DFT (r2SCAN) gives zinc germanium arsenide (ZnGeAs2) (space group Pna21, #33) (remark: doubtful) a mean electronic relative permittivity of 12.43 and a long-wavelength refractive index (mean over directions) of 3.525. Measurements on ZnGeAs2 (I-42d) find a refractive index of 3.5 (experimental value quoted from a compilation).

DFT (r2SCAN) predicts that Cd4Zn2SeS3Te2 (space group C2, #5) has a volume of 26.7 Å³/atom.

DFT (PBEsol) gives MnFeAs4 (space group P2/m) a lattice constant a of 5.291 Å, a lattice constant b of 2.848 Å, a lattice constant c of 5.977 Å, a density of 7.568 g/cm³, a mean distance to the nearest neighbour of 2.349 Å and a mean distance from Fe to its 6 nearest neighbours of 2.346 Å.

DFT (PBEsol) gives AgLiAl2Se4 (space group I-4, #82) an elastic constant C44 of 24.83 GPa, a highest zone-centre vibration of the computed cell of 362.5 cm⁻¹, a Poisson's ratio (Hill average) of 0.337, a longitudinal speed of sound in a polycrystal of 4.112 km/s, a transverse speed of sound in a polycrystal of 2.041 km/s and an elastic Debye temperature of 238.3 K.